First-principles data

[HSE06] ScPtPd2 [P4/mmm, no. 123], at 10 GPa: average volume per atom = 14.9 Å³/atom
[LDA] Hg6SeSTe4 [C2, no. 5] (remark: doubtful: it relaxed to a cell whose proportions differ from the given one's by over 8%): average volume per atom = 26.2 Å³/atom
[SevenNet-0 (machine-learned potential)] TlHSnF6 [P1, no. 1]: average volume per atom = 17.5 Å³/atom
[PET-OMAD-S (machine-learned potential)] MoPt [P4/mmm, no. 123]: average volume per atom = 14.9 Å³/atom
[r2SCAN] AgAlO2 [P63/mmc], +2.25% uniaxial strain along [1-100]: average volume per atom = 11.2 Å³/atom; vs observed: unstrained AgAlO2 (P63/mmc): volume 11.09 Å³/atom (diffraction)
[PBEsol] Au2Ca2BiSb [P-4m2, no. 115]: average volume per atom = 25.9 Å³/atom
[LDA] Hf2RhNiCu2Al2 [P-4m2]: average volume per atom = 14.1 Å³/atom
[MACE-MPA-0 (machine-learned potential)] Mo2GaC MAX phase [P63/mmc, no. 194], +2% biaxial strain in the (0001) plane: average volume per atom = 13.5 Å³/atom